DFT results

[HSE06 hybrid DFT] KAsSe2 in Cc, monoclinic: calculated band gap = 2.43 eV
[optB86b-vdW] tetragonal Mn2B in I4/mcm: formation energy = -0.44 eV/atom; vs expt.: formation enthalpy -91.6 kJ/mol (tetragonal, 298 K)
[r2SCAN meta-GGA] NaBO2 (sodium metaborate) in R-3c, rhombohedral: cohesive energy = 5.67 eV per atom
[vdW-DF2] PbCl2-type tin(II) chloride: volume = 29.3 Å³/atom; vs expt.: volume 26.49 Å³/atom (diffraction)
[r2SCAN+U] orthorhombic perovskite sodium trifluoromanganate: spin moment of Mn = 4.25 μB
[DFT (PBE)] Ni3Sn-type Mg0.75Cd0.25: longitudinal speed of sound = 4.37 km/s, transverse speed of sound = 2.39 km/s, Debye temperature = 283 K; vs expt.: Debye temperature 290 K (measured at about half the Debye temperature)
[rev-vdW-DF2] Cs2CuNbSe4 in Fddd: formation energy = -1.00 eV/atom
[r2SCANh] pyrite-type rhodium diselenide: volume = 18.4 Å³/atom; vs expt.: volume 17.84 Å³/atom (diffraction)
[DFT-LDA] ZrAu2 in I4/mmm: spin moment of Zr = 0.00 μB
[DFT-LDA] B1 magnesium sulphide: formation energy = -1.54 eV/atom; vs expt.: formation enthalpy -84.39 kcal/mol, or -1.83 eV/atom (298 K)
[r2SCAN0] monticellite (CaMgSiO4) in Pnma: volume = 12.0 Å³/atom; vs expt.: volume 12.24 Å³/atom (diffraction)
[HSE06 hybrid DFT] B2 thallous bromide: calculated least direct gap = 2.68 eV; vs expt.: smallest direct gap 3.02 eV
[DFT (PBEsol)] K3CdB5O10 in P2_1/c, monoclinic (remark: it relaxed far from the starting structure): formation energy = -2.29 eV/atom
[vdW-DF-cx] tetragonal magnesium dihydride: formation energy = -0.23 eV/atom; vs expt.: formation enthalpy -76.1 kJ/mol (298 K)
[DFT (PBEsol)] GaAs (gallium(III) arsenide): longitudinal speed of sound = 4.89 km/s, transverse speed of sound = 2.85 km/s, Debye temperature = 331 K; vs expt.: longitudinal speed of sound 5.2 km/s (293 K), transverse speed of sound 3.35 km/s (300 K), Debye temperature 345 K (calorimetric, low-temperature T^3 limit of the heat capacity)
[r2SCAN+rVV10] V4O7 in P-1: net magnetic moment = 0.55 μB/atom
[DFT (PBE)] CsCdAuS2 in Cmme, orthorhombic: formation energy = -0.74 eV/atom
[revTPSS] Mg2Si in Fm-3m: lattice constant a = 6.339 Å; vs expt.: a = 6.351 Å (CaF2 type, 300 K)
[DFT (PBE)] Th3N4 (trithorium tetranitride) in R-3m, rhombohedral: volume = 17.1 Å³/atom; vs expt.: volume 16.96 Å³/atom (diffraction)
[r2SCANh] CdSb (cadmium monoantimonide) in Pbca, orthorhombic: elastic constant C33 = 77.0 GPa, elastic constant C44 = 16.6 GPa, elastic constant C66 = 25.6 GPa
[r2SCAN+D3] NaCaB5O6(OH)6·5H2O in P-1: isotropic shear modulus = 19.7 GPa, isotropic Young's modulus = 51.3 GPa, isotropic Poisson's ratio = 0.301, elastic constant C11 = 87.6 GPa, elastic constant C12 = 21.4 GPa, elastic constant C13 = 23.4 GPa
[BEEF-vdW] eta-TiNi3 in P6_3/mmc, hexagonal: isotropic shear modulus = 94.6 GPa, isotropic Young's modulus = 242 GPa, isotropic Poisson's ratio = 0.281, elastic constant C11 = 322 GPa, elastic constant C12 = 125 GPa, elastic constant C13 = 103 GPa
[r2SCAN meta-GGA] fergusonite lanthanum orthoniobate in C2/c, monoclinic (remark: with the DFT code's ε∞): static dielectric constant = 23.8; vs expt.: static permittivity 19.3 (ceramic, microwave frequency)
[HSE06+D3] pyrochlore ytterbium dititanate: bulk modulus = 221 GPa; vs expt.: bulk modulus 219 GPa (high-pressure X-ray diffraction)
[RPBE] Li3NiCoMnO6 in C2, monoclinic: spin moment of Ni = 1.51 μB, spin moment of Mn = 2.50 μB
[LAK] CeRhIn5 in P4/mmm, tetragonal: volume = 25.3 Å³/atom
[DFT (PBE)] 2H-tungsten(IV) selenide: formation energy = -0.56 eV/atom; vs expt.: formation enthalpy -190.2 kJ/mol (298.15 K, third-law evaluation of vapour pressures at 1173-1423 K, uncertainty 10 kJ/mol, Knudsen effusion)
[r2SCAN+D3] corundum-type Mg4Ta2O9 (remark: without LO-TO splitting): highest zone-center phonon frequency = 825 cm-1; vs expt.: highest zone-centre phonon 823 cm⁻¹ (powder, 84 K, Raman scattering)
[BEEF-vdW] zinc-blende InSb in F-43m: volume = 37.5 Å³/atom; vs expt.: volume 33.98 Å³/atom (diffraction)
[revPBE] titanium silicocarbide MAX phase: elastic constant C33 = 340 GPa, elastic constant C44 = 144 GPa, elastic constant C66 = 133 GPa
[r2SCANh] γ-cuprous bromide in F-43m, cubic: static dielectric constant = 6.6; vs expt.: static permittivity 8 (zincblende, at 3 MHz)
[AM05] marcasite-type iron diselenide in Pnnm, orthorhombic: lattice constant a = 4.716 Å, lattice constant b = 5.682 Å, lattice constant c = 3.542 Å; vs expt.: a = 4.789, b = 5.777, c = 3.579 Å (148 K, diffraction, on the paper's own axes)